Computed values

With r²SCAN, we obtain for KLaRu2O6 in I-42m (-0.75% biaxial strain in the (001) plane) an ε_zz (z normal to the (001) plane) of 0.589 %.
With r²SCAN, we obtain for Ba2BiNbO6 in P4/mmm (pressurized to 2.5 GPa) a mean density of states in a window of roughly ±0.2 eV centred on E_F of 0.124 states/eV per atom.
Calculations on Hf3ZrO8 in Pmm2 (-1.6% biaxial strain in the (100) plane) with HSE06@PBE yield a calculated minimum direct band gap of 6.437 eV.
Calculations on cubic ZrO2 in Fm-3m with AM05 yield a directional harmonic mean hole mass ⟨1/m_h*⟩⁻¹ of 0.697 mₑ.
With r²SCAN, we obtain for TaVO5 in Cmmm (pressurized to 4.5 GPa) a lattice parameter a of 7.249 Å, a unit-cell edge length b of 8.960 Å, a lattice parameter c of 7.145 Å, a crystallographic density D_x of 4.464 g/cm^3, an average nearest-neighbor distance ⟨d_NN⟩ of 1.809 Å and a min. O–1NN distance of 1.754 Å.
With PET-OMat-S+D3(BJ) (machine-learned potential), we obtain for GaAl4Sb5 in R3m a cell volume per atom of 29.1 Å^3/atom.
With GGA-PBEsol, we obtain for a sheet of BiSbSe3 (+2.4% biaxial strain in its plane) an E(ε) − E(0) of 8.472 meV per atom and a mean in-plane 2D stress (positive = tensile) of 1.937 N/m.
Calculations on CdZn3O4 in P3m1 with GGA-PBE yield a cell volume per atom of 13.2 Å^3/atom.
Calculations on iron(II) chloride (FeCl2) in R-3m (+1.5% (0001) biaxial strain) with LDA (VWN) yield a net magnetization of 1.33 μB per atom. Experiment gives unstrained FeCl2 (R-3m) a saturation moment per atom of 1.467 μB (single crystal, in a saturating field, 4.2 K, saturation magnetisation above the metamagnetic transition).
With GGA-PBEsol, we obtain for CaFeF4 in I4/mcm (-2.4% (001) biaxial strain) an ε_zz (z normal to the (001) plane) of 1.456 %.
With LDA, we obtain for Mn2PdCo in Pmmm (remark: not the ground state) an enthalpy of formation of 0.33 eV/atom.
With HSE06@PBE, we obtain for Li2TaNbO6 in R-3 (under uniaxial strain of +1.5% in the [0001] direction) a calculated minimum direct band gap of 4.828 eV.
With GGA-PBE, we obtain for Co3NiB2 in Fmm2 (+0.75% uniaxial strain along [010]) a mean density of states in a window of roughly ±0.2 eV centred on E_F of 1.192 states/eV per atom, a spin polarization P close to the Fermi level of -52.13 %, a maximum local spin moment of 0.870 μB, an E(ε) − E(0) of 0.309 meV per atom and an applied uniaxial stress (σ > 0 for tension) of 2.057 GPa.
Calculations on a sheet of WMoS4 (uniaxial ε = +1.5% along the shortest lattice translation) with GFN1-xTB (tight binding) yield a calculated minimum direct band gap of 1.672 eV.
Calculations on a sheet of AlGa5Se6 (in-plane strain: +0.75%, biaxial) with GGA-PBE yield an E(ε) − E(0) of 0.633 meV per atom and a mean in-plane 2D stress (positive = tensile) of 0.617 N/m.
Calculations on YP in Fm-3m with GGA-PBEsol yield a cell volume per atom of 22.0 Å^3/atom. In the lab, it shows a volume of 22.69 Å³/atom (diffraction).
With GGA-PBEsol, we obtain for Gd2SbO2 in I4/mmm (fixed Gd2BiO2 cell) a net magnetization of 2.79 μB per atom.
With GGA-PBE, we obtain for silver cobalt oxide (AgCoO2) in R-3m (under uniaxial strain of +1.5% in the [0001] direction) a wavenumber of the lowest-lying optical phonon at the Brillouin zone centre (negative if imaginary) of 81.75 1/cm.
With HSE06@PBE, we obtain for Cs2RbI3 in I4/mmm (-1.5% uniaxial strain along [001]) a calculated band-gap energy of 4.87 eV.
With GGA-PBE, we obtain for Sn3Si in R3m a cell volume per atom of 32.3 Å^3/atom.
Calculations on NiAs-type molybdenum mononitride in P6_3/mmc with LDA yield an enthalpy of formation of -0.77 eV/atom. Experiment gives MoN (phase not stated) a formation enthalpy of -70 kJ/mol.
Calculations on ZrNbN2 in P4/mmm (under uniaxial strain of +1% in the [001] direction) with PET-OMat-S (machine-learned potential) yield a cell volume per atom of 11.6 Å^3/atom.
With PET-OMat-S+D3(BJ) (machine-learned potential), we obtain for SrPbZrTiO6 in F-43m (+1.2% (001) biaxial strain) a cell volume per atom of 13.4 Å^3/atom.
With GFN1-xTB (tight binding), we obtain for anatase (titania) ((001)-plane biaxial strain: +2%, cell clamped out of plane) a calculated minimum direct band gap of 1.755 eV. Measurements on unstrained TiO2 (anatase, I41/amd) find a smallest direct gap of 3.98 eV (experiment quoted from earlier work).